DFT results

PET-OMat-S (machine-learned potential) predicts that orthorhombic Nb3CN2 [Immm, #71] has a V/N of 11.3 Å^3/atom. HSE06 gives monoclinic VHfS4 [P2/m, #10] a total magnetic moment per atom of 0.17 μB/atom. PBE gives tetragonal Cs4CaPbSn2Br12 [I4/mmm, #139] a directionally averaged hole effective mass (harmonic mean) of 0.176 m_0. HSE06@PBE gives a (010) film of Ga2Se3 (about 12 Å thick, with S for the outermost Se) a calculated direct gap E_g,dir of 2.277 eV. PBEsol predicts that rhombohedral Zr3C2 [R-3c, #167] has a V/N of 15.1 Å^3/atom. PBE predicts that the (100) surface of TaWMo [I4mm] (4.8 Å film) has an electronic DOS in a window of about ±0.2 eV centered on the Fermi energy of 1.153 states/eV per atom. PBEsol predicts that a neutral V(Hf) center (6-fold site) in cubic Hf2Mn [Fd-3m, #227] (24-atom cell) has an average displacement of first-nearest-neighbor atoms away from the defect site of -0.135 Å and a maximum host-atom displacement of 0.135 Å. LAK predicts that Nb substituting for W in HfTiW4 [F-43m] (6.25% Nb) has an electronic DOS in a window of about ±0.4 eV centered on the Fermi energy of 0.440 states/eV per atom. optB86b-vdW gives a neutral H vacancy in epsilon-HfH2 [I4/mmm] (48-atom cell) an electronic DOS in a window of about ±0.4 eV centered on the Fermi energy of 0.209 states/eV per atom. Stillinger-Weber (force field) gives CdHg3S4 [P-43m] a V/N of 25.1 Å^3/atom. PBEsol predicts that the (11-20) facet of trigonal InGaAlP3 [P3m1, #156] (5.9 Å film) has a calculated direct gap E_g,dir of 0.641 eV. r2SCAN+D3(BJ) gives an Al(In) center in trigonal ordered In0.25Ga0.75Se [P3m1, #156] (1 in 4) an energy of substitution of -0.60 eV. PBEsol predicts that monoclinic PdNiGeSi [P21/m, #11] has an electronic DOS in a window of about ±0.4 eV centered on the Fermi energy of 0.337 states/eV per atom. PBE gives the (100) facet of orthorhombic W2MoSi6 [Fmmm, #69] (4.6 Å film) an electronic DOS in a window of about ±0.2 eV centered on the Fermi energy of 0.566 states/eV per atom. Measurements on Th2Zn (I4/mcm) find a volume of 27.33 Å³/atom (diffraction). PET-MAD-S 1.6 (machine-learned potential) gives tetragonal Th2Zn [I4/mcm, #140] a V/N of 26.7 Å^3/atom. As measured, TiO2 (rutile, P42/mnm) has a mean surface energy of 2.2 J/m² (surface enthalpy). SevenNet-0+D3(BJ) (machine-learned potential) predicts that the (101) facet of rutile titanium dioxide (9.9 Å film) has a surface energy σ of 1.21 J m⁻². PBEsol predicts that a Cr(Mn) center in Cu3Au-type MnNi3 (1 in 8) has an electronic DOS in a window of about ±0.4 eV centered on the Fermi energy of 1.095 states/eV per atom, a near-E_F spin polarization of 14.02 %, a net spin magnetic moment per cell of 34.66 μ_B and a largest atomic spin magnetic moment of 3.254 μ_B. HSE06@PBE predicts that the (010) facet of monoclinic ordered Ge0.5Si0.5O2 [P21/c, #14] (8.7 Å film) has an EA of 5.19 eV. PBEsol predicts that a neutral Si(i) center in tetragonal ordered Sn0.25Si0.75 [P-4m2, #115] (32-atom cell, Sn-rich) has a defect formation enthalpy ΔH_f of 2.63 eV. PBEsol predicts that orthorhombic TiNbSi4 [F222, #22] has a formation energy of -0.67 eV per atom. revPBE gives the (11-20) facet of rhombohedral potassium lutetium tetrafluoride (KLuF4) [R-3m, #166] (7.8 Å film) an ionization potential of 7.59 eV. PBEsol gives the (11-20) facet of trigonal ordered ZnS0.5Te0.5 [P3m1, #156] (4.0 Å film) an ionization potential of 5.89 eV. PBEsol gives the (11-20) facet of trigonal ordered PbS0.5Se0.5 [P3m1, #156] (8.4 Å film) an EA of 3.71 eV. PBE predicts that Ti substituting for Nb in Nb2C [P-3m1] (1 in 18) has an energy of substitution of -0.15 eV. PBE gives orthorhombic Ga2AlAsSb2 [Imm2, #44] a calculated band gap of 0.24 eV. PBE predicts that the (11-20) facet of rhombohedral ordered Cd0.2Hg0.2Zn0.6S [R3m, #160] (7.8 Å film) (remark: doubtful: it includes the strain energy of another functional's geometry) has a surface energy σ of 0.32 J m⁻². r2SCAN+rVV10 predicts that a neutral Ge(Si) center (site 1 of 2) in monoclinic ordered Sn0.2Si0.3Ge0.5 [Cm, #8] (30-atom cell, from the pure elements) has a defect formation enthalpy ΔH_f of -0.02 eV. PBE+D3(BJ) gives an Al(Zn) center in trigonal Mg4CdZnO6 [P-3m1, #164] (1 in 4) (remark: doubtful: it includes the strain energy of another functional's geometry) an energy of substitution of -2.07 eV. HSE06@PBE predicts that the (11-20) facet of trigonal ordered Mg0.5Zn0.5S0.5Se0.5 [P3m1, #156] (4.1 Å film) has a calculated band gap of 4.04 eV. PBEsol predicts that rhombohedral Al2NP [R-3m, #166] has a minimum optical phonon frequency ω_min at the Γ point (imaginary modes negative) of 220.7 cm⁻¹. PBEsol predicts that tetragonal Nb2Cr2CN [P4mm, #99] has a formation energy of -0.65 eV per atom. PBE predicts that wurtzite aluminum arsenide (remark: doubtful) has a cell parameter along the c axis of 6.642 Å.